Computed values

Calculations on β-strontium carbodiimide [R-3m] with M05-2X yield a calculated VBM–CBM gap of 6.74 eV.
Calculations on Al1 As1 In1 P1 [Pmm2] with WC yield a calculated VBM–CBM gap of 0.96 eV.
Calculations on Br3 I5 Pt4 [P1] with HSE06 yield a calculated VBM–CBM gap of 2.22 eV.
With r²SCANh, we obtain for Li2ScTlS2Se2 [P1] a calculated VBM–CBM gap of 2.49 eV.
Calculations on Ag1 Pt1 W2 [Amm2] with vdW-DF3-opt2 yield a calculated VBM–CBM gap of 0.00 eV.
Calculations on Au2 V5 Zr1 [P-4m2] with SCAN+rVV10 yield a calculated VBM–CBM gap of 0.00 eV.
With SCAN0, we obtain for Cd1 O4 Zn3 [P-4m2] a calculated VBM–CBM gap of 2.74 eV. When Cd1 O4 Zn3 (alloy, P63mc) is measured, the band gap is 2.46 eV (film, near-band-edge luminescence).
Calculations on S1 Se3 Te3 Y4 [C2] with DD-RSH-CAM yield a calculated VBM–CBM gap of 2.34 eV.
Calculations on 9R-ZnS [R3m] with r²SCAN+D3(BJ)-ATM yield a calculated VBM–CBM gap of 2.75 eV. Measurements on ZnS (phase not stated) find a band gap of 3.7 eV (298 K).
With r²SCAN+D3(BJ), we obtain for GaBNAs [P-6m2] (-3% biaxial strain in the (0001) plane, other dimensions held) a calculated VBM–CBM gap of 0.26 eV.
With PBEsol, we obtain for Ni2 Ta3 W1 [Fmm2] a calculated VBM–CBM gap of 0.00 eV.
With DSH, we obtain for GaSbSSe3 [P1] a calculated VBM–CBM gap of 2.56 eV.
Calculations on As1 La1 O6 Pt1 [P312] with HSE06 yield a calculated VBM–CBM gap of 4.26 eV.
Calculations on Nb1 Ru1 Si1 [P-6m2] with WC yield a calculated VBM–CBM gap of 0.00 eV. As measured, Nb1 Ru1 Si1 (TiFeSi type, oI36, Ima2) has a band gap of 0 eV (a metal, no gap).
With HSE06, we obtain for LiTaIrIn [F-43m] a calculated VBM–CBM gap of 1.56 eV.
Calculations on Cs1 Mg1 Sb1 [P4/nmm] with evGW0@r²SCAN yield a calculated VBM–CBM gap of 1.74 eV.